{"compound": "Ba4Mn3O10", "space_group": "Cmce", "method": "r²SCAN+U", "one-dimensional r.m.s. amplitude of vibration of barium atoms at 0 K [Å]": 0.036, "one-dimensional r.m.s. amplitude of vibration of manganese atoms at 0 K [Å]": 0.035, "one-dimensional r.m.s. amplitude of vibration of oxygen atoms at 0 K [Å]": 0.058}
{"compound": "Cr2O9Sr3Ti", "space_group": "C2, no. 5", "method": "r²SCAN+U and PBEsol+U", "remark": "signs depend on the cell's orientation", "piezoelectric constant d14 [pC/N]": 0.5, "piezoelectric constant d16 [pC/N]": 0.4, "piezoelectric constant d21 [pC/N]": 0.6, "piezoelectric constant d22 [pC/N]": -0.9, "piezoelectric constant d23 [pC/N]": 0.6, "piezoelectric constant d25 [pC/N]": 2.4}
{"compound": "BiAl2SbO8", "space_group": "Cmmm", "method": "r²SCAN", "mean on-site interatomic force constant (IFC) for Bi [N/m]": 528, "mean on-site interatomic force constant (IFC) for Al [N/m]": 249, "mean on-site interatomic force constant (IFC) for Sb [N/m]": 601, "mean on-site interatomic force constant (IFC) for O [N/m]": 252}
{"compound": "La3S4", "space_group": "I-43d, no. 220", "method": "r²SCAN", "average volume per atom [Å3/atom]": 24.0, "measured": "volume 23.52 Å³/atom (diffraction)"}
{"compound": "fluorite-type PtAl2", "space_group": "Fm-3m", "system": "at 600 K", "method": "r²SCAN", "median MFP of heat-carrying phonons [nm]": 23, "κ-weighted median phonon speed [km/s]": 2.0, "median lifetime of heat-carrying phonons [ps]": 11}
{"compound": "Cu2F6Mg", "space_group": "Pnnm, no. 58", "method": "r²SCAN and HSE06", "ε(0)": 5.7}
{"compound": "BiCa2IrO8", "space_group": "Cmmm, no. 65", "method": "r²SCAN + spin-orbit coupling", "remark": "The undoped crystal's own electrons and holes change the coefficient by 10 μV/K or more up to 10¹⁹ per cm³ at 600 K and up to 10²⁰ at 900 K, and the second set's often at heavier doping and lower temperature too. Those values hang on the gap, and on giving electrons and holes the same relaxation time. r2SCAN usually makes a gap too narrow. HSE06 gives these bands a gap of 1.25 eV", "relaxation-time-normalized electrical conductivity of the undoped crystal parallel to the a axis at 300 K [×10¹⁸ per Ω m s]": 0.0013, "relaxation-time-normalized electrical conductivity of the undoped crystal parallel to the a axis at 600 K [×10¹⁸ per Ω m s]": 0.28, "relaxation-time-normalized electrical conductivity of the undoped crystal parallel to the a axis at 900 K [×10¹⁸ per Ω m s]": 1.7, "relaxation-time-normalized electrical conductivity of the undoped crystal parallel to the b axis at 300 K [×10¹⁸ per Ω m s]": 0.00053, "relaxation-time-normalized electrical conductivity of the undoped crystal parallel to the b axis at 600 K [×10¹⁸ per Ω m s]": 0.069, "relaxation-time-normalized electrical conductivity of the undoped crystal parallel to the b axis at 900 K [×10¹⁸ per Ω m s]": 0.36}
{"compound": "Mo3B", "space_group": "Cmcm", "method": "r²SCAN", "maximum phonon energy [meV]": 77}
{"compound": "Ge3Ta5", "space_group": "I4/mcm, no. 140", "method": "r²SCAN", "average Ta vibrational frequency ωav [cm⁻¹]": 134, "average Ge vibrational frequency ωav [cm⁻¹]": 223}
{"compound": "BaN2Ti", "space_group": "P4/nmm, no. 129", "method": "r²SCAN", "specific heat capacity at constant volume cV (T = 298 K) [J/(g K)]": 0.370}
{"compound": "La2O5Se2Ti2", "space_group": "C2/m, no. 12", "system": "300 K", "method": "r²SCAN", "lattice thermal conductivity along the a axis [W/m-K]": 4.2, "LTC along the b-axis [W/m-K]": 4.4, "c-axis phonon thermal conductivity kph [W/m-K]": 2.2}
{"compound": "CrIn3O6", "space_group": "R-3, no. 148", "system": "600 K", "method": "r²SCAN+U", "lattice component of thermal conductivity (κl) [W/m-K]": 6.3, "lattice thermal conductivity without isotope scattering [W/m-K]": 6.3, "lattice thermal conductivity at a grain size of 100 nm [W/m-K]": 3.9, "thermal diffusivity of the lattice [mm²/s]": 2.0, "ρc_v [MJ/(m³ K)]": 3.16, "mode-heat-capacity-weighted average anharmonic linewidth as a percentage of frequency": 3.2}